DFT results

Formula  Symmetry  Case  Method  Result  experiment
Ba5In4Te4S7  Imm2, orthorhombic  -  SCAN  E_form -1.5 eV per atom  -
zinc(II) bromide  I4_1/acd, tetragonal  -  PET-OMATPES (a learned potential that was trained on r2SCAN), at its own relaxed structure and not DFT's  atomic volume 31 Å3/atom  volume = 29.42 Å³/atom (diffraction)
AlB2-type NbB2  P6/mmm  -  vdW-DF3-opt2  E_form -0.7 eV per atom  formation enthalpy = -59 kcal/mol (298 K)
rock-salt strontium monosulfide  -  -  r2SCAN+rVV10  ε_∞ 4.32  electronic permittivity = 4.36 (rock-salt)
UAs2  P4/nmm  -  vdW-DF3-opt2  spin moment of uranium 1.47 μB  ordered moment = 1.61 μB (for U)
rock-salt RbCl  Fm-3m  -  rev-vdW-DF2  E_form -2.1 eV per atom  formation enthalpy = -2.231 eV/atom (298 K)
cubic dirubidium sulfide  -  -  HSE06+D3  theoretical E_g^dir 3.56 eV  -
platinum(IV) selenide  P-3m1, trigonal  -  vdW-DF2  atomic volume 25 Å3/atom  volume = 20.18 Å³/atom (diffraction)
PbFeO(BO3)  Pnma, orthorhombic  -  PBE  effective isotropic shear modulus μ 25.4 GPa; E_iso 64.4 GPa; ν (polycrystalline) 0.268; elastic stiffness constant C11 37.5 GPa; elastic stiffness constant C12 27.0 GPa; elastic stiffness constant C13 51.9 GPa  -
tetraboron carbide  Cm, monoclinic  r2SCAN-optimized structure  evGW0  theoretical VBM–CBM gap 4.1 eV  B4C (R-3m): band gap = 2.09 eV (optical measurements)
Cs2HgCl4  Pnma  -  r2SCAN  unit-cell edge length a 9.939 Å; lattice constant b 7.553 Å; c 13.663 Å  a = 9.789, b = 7.541, c = 13.418 Å (diffraction, on the paper's own axes)
Rb(H2SeO3)(HSeO3)  P2_12_12_1, orthorhombic  r2SCAN-optimized structure  G0W0 from r2SCAN  theoretical E_g^dir 7.23 eV  optical gap = 4.84 eV (single crystal, 293 K, optical absorption edge)